BaMnGe (P4/nmm): calculated and measured properties

Lattice constant a. Calculations give 4.373 Å with r²SCAN, 3.946 Å with LDA, 4.005 Å with GGA-PBEsol and 4.329 Å with GGA-PBE. In the lab it is 4.507 Å (powder, neutron diffraction at low temperature) and 4.521 Å (diffraction).

Lattice constant c. Calculations give 9.985 Å with LDA, 9.468 Å with GGA-PBE and 10.13 Å with GGA-PBEsol. Measurements give 7.906 Å (diffraction) and 7.92 Å (diffraction).

Volume. Calculations give 29.87 Å³/atom with PET-OMat-S (machine-learned potential), 27.2 Å³/atom with WC, 30.54 Å³/atom with CHGNet 0.3.0 (machine-learned potential), 27.07 Å³/atom with GGA-PBEsol, 26.21 Å³/atom with r2SCAN+rVV10, 26.93 Å³/atom with r²SCAN and 29.58 Å³/atom with GGA-PBE. Measurements give 26.73 Å³/atom (diffraction) and 26.93 Å³/atom (diffraction).